DFT results

Crystal; Space group; System; Method; Remark; Result; experiment
ZrSSe; P63mc, hexagonal; ultrathin sheet, 4 layers thick; LDA; doubtful: the gap is so narrow that the bands may be crossed or inverted; computed Eg^dir 0.708 eV; -
GeSi2; P3m1, trigonal; Bi(Ge) (site 1 of 4), on 1 of 12 sublattice sites; PET-OMat-S (machine-learned potential); -; energy of substitution 1.59 eV; -
ordered GeS0.5Se0.5; Pmc21, orthorhombic; ultrathin sheet, 2 layers thick; HSE06@PBE; -; computed Eg^dir 1.667 eV; bulk GeS0.5Se0.5 (alloy, Pnma): smallest direct gap 1.38 eV (polarised absorption and photoreflectance)
PdIn; Pm-3m; Fe substituting for In, 1 in 16; r2SCAN; -; energy of substitution 1.17 eV; -
ordered Ta0.5Nb0.5Co3; P4/mmm, tetragonal; v(Nb) (q = 0), 32-atom supercell, referenced to the pure elements; PBE; -; defect formation enthalpy ΔHf 3.81 eV; -
LaYO3 (lanthanum yttrium oxide); P3m1, trigonal; v(Y) (q = 0), 30-atom supercell, referenced to the pure elements; r2SCAN; -; defect formation enthalpy ΔHf 13.94 eV; -
GaAl4As5; Imm2; (100) surface, 8.1 Å film; RPBE; doubtful: the k-points may have missed a band edge, or a crossing of bands; EA 3.84 eV; -
Au2Cu2InSn3 intermetallic; P3m1, trigonal; -; PBEsol; -; "density 10.23 g/cm³; average nearest-neighbor distance ⟨dNN⟩ 2.661 angstrom; a-axis length 4.210 angstrom; c-axis length 10.49 angstrom; average distance d_avg from Sn to the 6 nearest atoms 2.765 angstrom; average distance d_avg from In to the 6 nearest atoms 2.761 angstrom"; -
Pt2GeSi; P21/m; -; PET-OMAD-S (machine-learned potential); -; softest optical mode frequency at q = 0 (negative if unstable) 30.48 1/cm; -
epsilon-Ag3Sn(100) surface; -; t_film = 12.2 Å; RPBE; -; WF 4.26 eV; -
Li2HfWO6 (lithium hafnium tungsten oxide); R3, rhombohedral; Sc(Hf), on 1 of 4 sublattice sites; PW91; doubtful; total magnetization of the cell 1 Bohr magnetons; -
2H-MoTe2; -; -; HSE06; -; computed band gap Eg 1.17 eV; band gap 1.0 eV (2H, indirect, bulk)
Cs3RbPt2Cl12 (cesium rubidium platinum chloride); P-4m2, tetragonal; -; MACE-MPA-0 (machine-learned potential); -; K0 9 GPa; -
Sc3RuC4; Immm; (100) surface, 8.2 Å film; PBEsol; -; surface energy σ 2.31 J/m2; -
CsPbBrCl2; P4/mmm; -; r2SCAN; -; me* 0.23 m_e; -
wurtzite MgTe(10-10) surface; -; t_film = 4.0 Å; PBE; doubtful: it includes the strain energy of another functional's geometry; surface energy σ 0.28 J/m2; -